RbBi2 [Fd-3m] | r²SCAN | cell volume per atom: 37.4 Å^3/atom
α-tin [No. 227] | GGA-PBEsol | cell volume per atom: 34.8 Å^3/atom; vs experiment: volume = 34.19 Å³/atom (diffraction)
SnGeC3 [R3m] | r²SCAN | cell volume per atom: 12.6 Å^3/atom
skutterudite rhodium triantimonide | PET-OMat-S (machine-learned potential) | cell volume per atom: 25.7 Å^3/atom; vs experiment: volume = 24.59 Å³/atom (diffraction)
CN$_2$Ta$_2$W [No. 6] | r²SCAN | cell volume per atom: 11.4 Å^3/atom
MoReS$_2$Te$_2$ [No. 156], (0001) plane strained biaxially by -1% | PBE+D3(BJ) | cell volume per atom: 19.6 Å^3/atom
Ba$_2$Mn$_2$OSb$_2$ [No. 194], (0001) plane strained biaxially by -1% | MACE-MPA-0 (machine-learned potential) | cell volume per atom: 28.6 Å^3/atom; vs experiment: unstrained Ba2Mn2OSb2 (P63/mmc): volume = 27.50 Å³/atom (diffraction)
ordered Si$_{1.5}$Ge$_{0.5}$C [No. 119], (001) plane strained biaxially by -3% | GGA-PBEsol | cell volume per atom: 12.6 Å^3/atom